Computed values

DFT-LDA gives MgCu2SnSe2S2 (P2, monoclinic) (superlattice, 1/1 stacking) a formation enthalpy of -0.60 eV atom⁻¹. HSE06 hybrid DFT predicts that In3AsSb2 (F222, orthorhombic) has a formation enthalpy of 0.00 eV atom⁻¹. MACE-MPA-0 (machine-learned potential) gives intermetallic ScCu2Ag3 (Imm2, orthorhombic) a formation enthalpy of -0.10 eV atom⁻¹. DFT (PBEsol) gives intermetallic V4MnCrAl2 (Pmmm, orthorhombic) (superlattice, 2/2 stacking) a formation enthalpy of -0.17 eV atom⁻¹. rVV10 gives the tantalum niobium sulfide TaNbS4 (P-6m2, hexagonal) (superlattice, 3/3 stacking) a formation enthalpy of -1.16 eV atom⁻¹. RPA@r²SCAN predicts that tetragonal YC2 (I4/mmm, tetragonal) (remark: doubtful: it includes the strain energy of another functional's geometry) has a formation enthalpy of -0.37 eV atom⁻¹. Experiment gives it a formation enthalpy of -90.9 kJ/mol (give or take 0.059, at 298 K, by Knudsen effusion mass spectrometry). PET-MAD-S 1.6 (machine-learned potential) gives Cu6SiGe (Pmm2) (1 + 1 superlattice) a formation enthalpy of -0.03 eV atom⁻¹. MACE-MPA-0 (machine-learned potential) predicts that the tantalum silicide TaSi2 (I4/mmm, tetragonal) has a formation enthalpy of -0.40 eV atom⁻¹. As measured, TaSi2 (P6222) has a formation enthalpy of -116.8 kJ/mol. DFT-LDA predicts that YLuH2ClI3 (P3m1, trigonal) (superlattice, 1/1 stacking) has a formation enthalpy of -1.63 eV atom⁻¹. DFT (PBEsol) predicts that Zn2SnPbPBi2Sb (P1, triclinic) (superlattice, 2/2 stacking) has a formation enthalpy of 0.08 eV atom⁻¹. MACE-MPA-0 (machine-learned potential) predicts that intermetallic Pd2AlSn (P2_1/c, monoclinic) (superlattice, 2/2 stacking) has a formation enthalpy of -0.64 eV atom⁻¹. HSE06 hybrid DFT predicts that Hf2Pd2Ni2ZnGa (P-4m2, tetragonal) (superlattice, 2/2 stacking) (remark: doubtful: it includes the strain energy of another functional's geometry) has a formation enthalpy of -0.65 eV atom⁻¹. r2SCAN meta-GGA predicts that ErIrGe3 (I4mm) has a formation enthalpy of -0.64 eV atom⁻¹. r2SCAN meta-GGA predicts that intermetallic La4MgAgPb2 (P4/mmm, tetragonal) (superlattice, 1/1 stacking) has a formation enthalpy of -0.50 eV atom⁻¹. HSE06 hybrid DFT gives B19 TiAu a formation enthalpy of -0.46 eV atom⁻¹. r2SCAN meta-GGA gives intermetallic CoNiPt2 (Pmmm, orthorhombic) (superlattice, 4/4 stacking) (remark: doubtful: it includes the strain energy of another functional's geometry) a formation enthalpy of -0.14 eV atom⁻¹. HSE06 hybrid DFT predicts that RbTlK2Cd2O4 (P4mm, tetragonal) (superlattice, 2/2 stacking) has a formation enthalpy of -0.90 eV atom⁻¹. PET-OMat-S (machine-learned potential) gives Sb3TeS (P2/c, monoclinic) (superlattice, 2/2 stacking) a formation enthalpy of -0.07 eV atom⁻¹. r2SCAN meta-GGA predicts that intermetallic MoCo4Pt (F-43m, cubic) (remark: doubtful) has a formation enthalpy of -0.02 eV atom⁻¹. DFT (PBEsol) gives intermetallic Co2Ir2Rh (P4/n, tetragonal) (superlattice, 2/2 stacking) a formation enthalpy of 0.06 eV atom⁻¹. HSE06 hybrid DFT predicts that In2AsP (P4/mmm, tetragonal) (superlattice, 3/3 stacking) (remark: doubtful: it includes the strain energy of another functional's geometry) has a formation enthalpy of -0.04 eV atom⁻¹. r2SCAN meta-GGA predicts that ZrTiTa2Co2 (Cmme) (2 + 2 superlattice) has a formation enthalpy of -0.17 eV atom⁻¹. HSE06 hybrid DFT gives K6OSeS (P-3m1, trigonal) (superlattice, 2/2 stacking) (remark: doubtful: it includes the strain energy of another functional's geometry) a formation enthalpy of -1.07 eV atom⁻¹. BLYP gives MgHgCd2Se4 (I-4) (1 + 1 superlattice) a formation enthalpy of -0.83 eV atom⁻¹. DFT-LDA predicts that intermetallic NiCo3Al2 (P4/mmm, tetragonal) (remark: doubtful: it includes the strain energy of another functional's geometry) has a formation enthalpy of -0.37 eV atom⁻¹. DFT (PBEsol) gives intermetallic Hf4Os2Al3In3 (P-6m2, hexagonal) (superlattice, 1/1 stacking) a formation enthalpy of -0.25 eV atom⁻¹. HSE06 hybrid DFT gives intermetallic Nb6CoRh (Pm-3, cubic) (superlattice, 1/1 stacking) a formation enthalpy of -0.13 eV atom⁻¹. r2SCAN meta-GGA predicts that Cd4SeTe3 (P3m1) has a formation enthalpy of -0.60 eV atom⁻¹. HSE06 hybrid DFT gives intermetallic MnFeNi4Ga2 (P4/mmm, tetragonal) (remark: doubtful: it includes the strain energy of another functional's geometry) a formation enthalpy of -0.39 eV atom⁻¹. r²SCAN-L gives Ni2MnFe (Pmma) (2 + 2 superlattice) (remark: not the ground state; doubtful: it includes the strain energy of another functional's geometry) a formation enthalpy of 0.01 eV atom⁻¹. DFT-LDA gives AgPN2 (I-42d, tetragonal) (remark: doubtful: it includes the strain energy of another functional's geometry) a formation enthalpy of -0.46 eV atom⁻¹. DFT (PBEsol) gives BaSrCaMg (Pm) (2 + 2 superlattice) a formation enthalpy of -0.02 eV atom⁻¹.